DFT results

r²SCAN+rVV10 run on Sr₆P₃N in R-3, rhombohedral, 600 K finished: median phonon mean free path for heat conduction = 19 nm, median group speed of heat-conducting phonon modes = 2.0 km s⁻¹, median phonon lifetime (heat-carrying modes) = 8.3 ps
r²SCAN+U run on CeSc₃B₄O₁₂ in R32, rhombohedral finished: minimum boron–oxygen bond distance d_min = 1.37 Å, minimum scandium–oxygen bond distance d_min = 2.06 Å, minimum cerium–oxygen bond distance d_min = 2.46 Å
r²SCAN run on SnBaN₂ in I-42d, tetragonal finished: electron Fröhlich parameter α_e = 1.05, electron-polaron binding energy E_b = 50 meV, polaronic electron mass = 0.39 m_0, hole–LO-phonon Fröhlich coupling α_h = 2.33, hole polaron binding energy = 113 meV, polaron-renormalised hole mass = 2.5 m_0
r²SCAN+U run on BaCoSe₂O₈ in R-3, rhombohedral (remark: without LO-TO splitting) finished: top zone-centre optical mode = 885 cm-1
r²SCAN+rVV10 run on AlAgSiTe₄ in I-4, tetragonal, 300 K finished: lattice thermal conductivity κ_L = 2.5 W/m·K, isotopically pure lattice thermal conductivity = 2.6 W/m·K, polycrystalline lattice thermal conductivity (100 nm grain size) = 1.4 W/m·K, phonon thermal diffusivity D_ph = 2.0 mm²/s, constant-volume heat capacity = 1.28 MJ/(m³ K), heat-capacity-weighted anharmonic phonon linewidth as a percentage of frequency = 1.3
HSE06+SOC run on Ge₂Sb₂S₅ in P-3m1, trigonal, electrons as charge carriers finished: Seebeck coefficient (1e+18 cm⁻³ doping, 600 K) = -53 μV/K, Seebeck coefficient (1e+19 cm⁻³ doping, 600 K) = -63 μV/K, Seebeck coefficient (1e+20 cm⁻³ doping, 600 K) = -129 μV/K, Seebeck coefficient (1e+21 cm⁻³ doping, 600 K) = -64 μV/K
r²SCAN run on Hf₂AsP in P6₃/mmc, hexagonal finished: electrical resistivity along the a axis at room temperature = 22 μΩ cm, ρ (I ∥ c) at room temperature = 36 μΩ cm
r²SCAN run on ZrO₂ in Pnma, orthorhombic (remark: without LO-TO splitting) finished: top zone-centre optical mode = 689 cm-1; vs experiment: ZrO2 (monoclinic, P21/c): highest zone-centre phonon 753 cm⁻¹ (powder, Raman spectroscopy)
r²SCAN run on PdNi₂Sb₆ in P-31m, trigonal finished: plasma frequency = 3.7 eV, Fermi velocity v_F (rms) = 0.56 ×10⁶ m/s, logarithmic average phonon frequency ω_log = 12 meV, root-mean-square phonon energy ħω_2 weighted by electron–phonon coupling = 15 meV, electron-phonon coupling constant λ times mean square phonon energy = 56 meV², phonon energy at which the cumulative electron-phonon coupling λ(ω) reaches half its total = 13 meV
r²SCAN run on Sc2S3 in Pnma, at 600 K finished: cutoff frequency for 50% of the phonon heat transport = 70 cm-1, cutoff frequency for 90% of the phonon heat transport = 303 cm-1
r²SCAN+SOC run on AlGaO₃ in R32, rhombohedral, electrons as charge carriers finished: Seebeck coefficient (1e+18 cm⁻³ doping, 300 K) = -355 μV/K, Seebeck coefficient (1e+19 cm⁻³ doping, 300 K) = -170 μV/K, Seebeck coefficient (1e+20 cm⁻³ doping, 300 K) = -48 μV/K
r²SCAN run on BaNbF7 in P21/m finished: wavenumber of the most intense infrared band = 509 cm-1, absolute infrared intensity of the most intense band = 716 km/mol, total infrared absorption intensity = 2958 km/mol, highest LO frequency of the IR-active modes = 671 cm-1
r²SCAN+U run on groatite (NaCaMn₂H₂P₃O₁₂), 300 K finished: lattice thermal conductivity along the a axis = 2.5 W/m·K, κ_L along b = 2.3 W/m·K, lattice part of the thermal conductivity along c = 2.5 W/m·K
r²SCAN+U and HSE06 run on CoCu₂O₃ in Pmmn, orthorhombic finished: wavenumber of the most intense infrared band = 463 cm-1, absolute infrared intensity of the most intense band = 1283 km/mol, total infrared absorption intensity = 2963 km/mol, highest LO frequency of the IR-active modes = 634 cm-1
r²SCAN run on RuBa₂O₅ in I4mm, tetragonal finished: cell volume per atom = 17.4 Å³ per atom
r²SCAN+rVV10 run on CuAgPSe₄ in I-4, tetragonal finished: vibrational Helmholtz free energy at 50 K = 28 meV atom⁻¹, vibrational Helmholtz free energy at 100 K = 22 meV atom⁻¹, vibrational Helmholtz free energy at 200 K = -3 meV atom⁻¹, vibrational Helmholtz free energy at 298 K = -39 meV atom⁻¹, vibrational Helmholtz free energy at 600 K = -192 meV atom⁻¹, vibrational Helmholtz free energy at 1000 K = -453 meV atom⁻¹